First-principles data

With PBEsol, we obtain for orthorhombic CdGa2S4 (cadmium thiogallate) (space group Cccm) a me* of 0.13 m_e. As measured, CdGa2S4 (I-4) has an electron mass of 0.21 m_e (single crystal, along c, 10 K, analysis of measured exciton spectra).